Calculated properties

At the r2SCAN meta-GGA level, Y4MgGa12 in Im-3m shows a calculated band gap of 0.00 eV.

At the G0W0 with spin-orbit coupling level, Ge3TeSe2 in P3m1 shows a calculated band gap of 0.59 eV.

According to HSE06 hybrid DFT, olivine-type lithium magnesium orthophosphate has a calculated band gap of 7.64 eV.

At the HSEsol level, Ag2TeO3 (silver(I) tellurite) in P21/c shows a calculated band gap of 3.14 eV.

According to GW (G0W0 from r2SCAN), ordered Hg0.2Cd0.8S in R3m (start: r²SCAN) has a calculated band gap of 1.72 eV.

At the DD-RSH-CAM with spin-orbit coupling level, Bi2Si3O9 in P63/m shows a calculated band gap of 6.50 eV.

According to GW (G0W0 from r2SCAN), triclinic tungstia in P-1 (start: r²SCAN) has a calculated band gap of 3.21 eV. In experiments on it, the band gap is 2.75 eV (triclinic delta).

At the HSE06 hybrid DFT level, Rb2AgNbS4 in Fddd shows a calculated band gap of 3.13 eV.

According to HSE06 hybrid DFT, Sr3ZrSn12O16 in P1 has a calculated band gap of 0.53 eV.

At the G0W0 from HSE06 with spin-orbit coupling level, Cd3BeTe4 in P-43m (start: HSE06) shows a calculated band gap of 2.27 eV.

According to HSE06 hybrid DFT, Y3AlS6 in Cmc21 has a calculated band gap of 3.19 eV.

At the DD-r2SCANH with spin-orbit coupling level, NaBiO2 in C2/c shows a calculated band gap of 2.70 eV.

At the HSE06 hybrid DFT level, Na(O2)2 in P2/m shows a calculated band gap of 1.57 eV.

According to HSE06 hybrid DFT, Ag2ZnGeSeS3 in Cm has a calculated band gap of 1.44 eV.

According to HSE06 hybrid DFT, CoTiO3 in R-3 has a calculated band gap of 3.75 eV. In the lab, it shows a band gap of 2.25 eV.

According to HSE06 hybrid DFT, HoFeO3 in Pnma (remark: 4f levels left out) has a calculated band gap of 3.65 eV. As measured, HoFeO3 (Pnma) has an optical gap of 2.07 eV (taking the gap as direct, at room temperature, from a Tauc plot of absorbance, on a polycrystal).